[r²SCAN] Y2InGaO6 (R3) (remark: doubtful): hole mass (harmonic mean over directions) = 2.671 m_e
[GGA-PBE] PdPtSi2 (Pmc21, #26): density = 9.756 g/cm³, mean distance to the nearest neighbour = 2.446 Å, lattice constant a = 3.557 Å, lattice constant b = 6.081 Å, lattice constant c = 5.629 Å, mean distance from the Pt site to its 10 nearest neighbours = 2.690 Å
[GGA-PBEsol] Zr2AlC MAX phase, -2% biaxial strain in the (0001) plane: density of states within about 0.2 eV of the Fermi level = 0.371 states/eV per atom, energy relative to the unstrained cell = 13.34 meV/atom, mean in-plane stress, positive in tension = -6.381 GPa
[SCAN] CsCl-type cesium iodide (Pm-3m, #221), at 2 GPa: volume = 43.3 Å³ per atom [measured: CsI (Pm-3m) at ambient pressure: volume 47.62 Å³/atom (diffraction)]
[PET-OMat-S (machine-learned potential)] B3 titanium carbide: bulk modulus = 159 GPa [measured: TiC (Fm-3m): bulk modulus 254 GPa]
[GGA-PBE] Ni2AlSe2 (I4/mmm, #139), on the lattice of Ni2TlSe2: density of states within about 0.2 eV of the Fermi level = 1.013 states/eV per atom, Drude plasma energy (mean over directions) = 3.799 eV, Drude plasma energy (in the basal plane) = 4.216 eV, Drude plasma energy (along c) = 2.783 eV, resistivity times mean free path, ρλ (mean over directions) = 12.17 10⁻¹⁶ Ω m², resistivity times mean free path, ρλ (in the basal plane) = 10.07 10⁻¹⁶ Ω m²
[MACE-MPA-0 (machine-learned potential)] LuGa2AlO6 (R3, #146): bulk modulus = 184 GPa
[optB88-vdW] ReSSe (R3m, #160): elastic constant C13 = 32.03 GPa, elastic constant C33 = 54.34 GPa, elastic constant C44 = 12.97 GPa
[SCAN] TaSi3C2Ge2 (Pm): density of states within about 0.2 eV of the Fermi level = 0.168 states/eV per atom
[GGA-PBE] Sr2TiHfO6 (I4/m, #87): density = 6.331 g/cm³, mean distance to the nearest neighbour = 2.121 Å, lattice constant a = 5.668 Å, lattice constant c = 8.125 Å, mean distance from the Hf site to its 6 nearest neighbours = 2.082 Å
[SevenNet-0 (machine-learned potential)] TiFeO3 (R3m, #160): highest zone-centre vibration of the computed cell = 862.9 cm⁻¹
[GGA-PBEsol] GeBiSbTe4 (I-4m2, #119): formation energy = -0.03 eV per atom
[r²SCAN] tantalum carbide (P63mc, #186): density of states within about 0.4 eV of the Fermi level = 0.341 states/eV per atom
[MACE-MPA-0 (machine-learned potential)] CsInOS (Pmm2), at 4.5 GPa: volume = 25.4 Å³ per atom
[GLLB-SC] ZrSnS3Se (P3m1, #156): computed smallest direct gap = 2.086 eV
[GGA-PBE] ZrSSe, 2D slab, on the lattice of SnSSe (remark: doubtful): ionization potential = 5.99 eV
[GGA-PBE] InAlBi2 (P-4m2, #115), +2.4% biaxial strain in the (001) plane: volume = 37.4 Å³ per atom
[LDA (VWN)] lead metastannate (Pm-3m, #221), at 5 GPa (remark: doubtful): hole mass (harmonic mean over directions) = 1.336 m_e
[SevenNet-l3i5 (machine-learned potential)] CdCu2O3 (P3m1, #156): elastic constant C44 = 7.73 GPa
[GGA-PBEsol] Fe8CuNi3 (P-3m1, #164): density of states within about 0.4 eV of the Fermi level = 1.126 states/eV per atom, spin polarisation near the Fermi level = -32.14 %, largest spin moment on one atom = 2.460 μB
[revPBE] PbSnSTe (R3m), +1.2% biaxial strain in the (11-20) plane: volume = 32.0 Å³ per atom
[WC] 6H-silicon carbide, +3% biaxial strain in the (0001) plane: mean electron effective mass = 0.40 electron masses [measured: unstrained SiC (6H, P63mc): electron mass 0.61 m_e]
[PET-OMAD-S (machine-learned potential)] Sn3Ge6Si (R3m, #160): volume = 25.9 Å³ per atom
[GGA-PBE] InGa2P3 (Imm2, #44): volume = 22.6 Å³ per atom
[RPBE] LiTl2Bi3Se6 (C2/m, #12): mean electron effective mass = 0.18 electron masses
[GGA-PBE] Pb2BiTaO6 (Amm2, #38), +1.6% biaxial strain in the (001) plane: computed smallest direct gap = 2.060 eV
[GGA-PBE] GeSi2N4 (Cc, #9), +1.6% uniaxial strain along [100]: longest distance from Si to its first shell of neighbours = 1.791 Å, mean transverse strain = -0.556 %
[GGA-PBEsol] Pt2Mo-type VNi2 (Immm): lattice constant a = 2.497 Å, lattice constant b = 3.518 Å, lattice constant c = 7.505 Å, density = 8.478 g/cm³, mean distance to the nearest neighbour = 2.487 Å, shortest distance from V to its first shell of neighbours = 2.492 Å [measured: a = 2.559, b = 3.549, c = 7.641 Å (diffraction, on the paper's own axes)]
[r²SCAN] Mg2GeSiO6 (Cc, #9), +3.6% uniaxial strain along [010]: lattice constant a = 10.14 Å, lattice constant b = 9.141 Å, lattice constant c = 5.348 Å, density = 3.551 g/cm³, mean distance to the nearest neighbour = 1.744 Å, shortest distance from Si to its first shell of neighbours = 1.613 Å
[r²SCAN] WC-type molybdenum monocarbide: density of states within about 0.2 eV of the Fermi level = 0.199 states/eV per atom, mean Fermi velocity = 5.772 10⁵ m/s
[GGA-PBE] Ca2PbSnO6 (I4/m, #87): volume = 14.1 Å³ per atom
[DFT-LDA] KBi4O6I (P6/mmm): computed smallest direct gap = 1.848 eV